Calculated properties

optB86b-vdW+U predicts that Li4TaBiV2O12 in R3 (+1.6% biaxial strain in the (0001) plane) has a calculated Eg^dir of 1.677 eV.
PBE0@PBE gives a 2D sheet of GePH6F a calculated Eg^dir of 6.915 eV.
BLYP predicts that La2AlGaO6 in R-3 (at 20 GPa) has a calculated Eg^dir of 4.495 eV.
PW91 predicts that LaAgOS in P3m1 has a calculated Eg^dir of 0.169 eV.
HSE06@PBE predicts that a 2D sheet of ordered In0.75Ga0.25Se has a calculated Eg^dir of 2.179 eV.
PBE0 predicts that Ca6SnPbO2 in No. 225 has a calculated Eg^dir of 1.020 eV.
In experiments on unstrained Al2O3 (α (sapphire), R-3c), the band gap is 8.8 eV. PBE0 gives θ-Al2O3 in C2/m (+0.5% uniaxial strain along [010]) a calculated Eg^dir of 7.267 eV.
GW (G0W0@PBE) predicts that ordered Sn0.5Ge0.5O2 in No. 65 ([010] axis strained uniaxially by +1.2%) has a calculated Eg^dir of 2.615 eV.
DFT-r2SCAN predicts that HfWO5 in No. 26 has a calculated Eg^dir of 2.874 eV.
In the lab, unstrained ZnSe0.5Te0.5 (alloy, F-43m) shows a band gap of 2.12 eV. HSE06@PBE predicts that ordered ZnSe0.5Te0.5 in No. 156 ([0001] axis strained uniaxially by +3%) has a calculated Eg^dir of 1.082 eV.
In experiments on AgAlSe2 (I-42d) at ambient pressure, the band gap is 2.55 eV. HSE06@PBE gives chalcopyrite AgAlSe2 (at p = 1.5 GPa) a calculated Eg^dir of 2.192 eV.
HSE06@PBE predicts that ordered Mo0.5W0.5O3 in No. 38 (+1.6% isotropic strain within the (001) plane) has a calculated Eg^dir of 2.884 eV.
DFT-PBE gives SnGe2Te3 in No. 164 (remark: doubtful: the gap is so narrow that the bands may be crossed or inverted) a calculated Eg^dir of 0.067 eV.
DFT-PBE predicts that Ba2SnTiO6 in No. 123 (+0.8% isotropic strain within the (001) plane) has a calculated Eg^dir of 2.478 eV.
HSEsol gives Na2H2OSe in No. 6 (at p = 8 GPa) a calculated Eg^dir of 3.780 eV.
HSE06@PBE predicts that In2GaAlO6 in No. 187 has a calculated Eg^dir of 3.787 eV.